How well do first-principles methods describe U(PO4)(OH) (Cmce)?

### Volume
| source | value | notes |
|---|---|---|
| r²SCAN+U | 12.47 Å³/atom | calculated |
| experiment | 12.10 Å³/atom | 293 K, diffraction |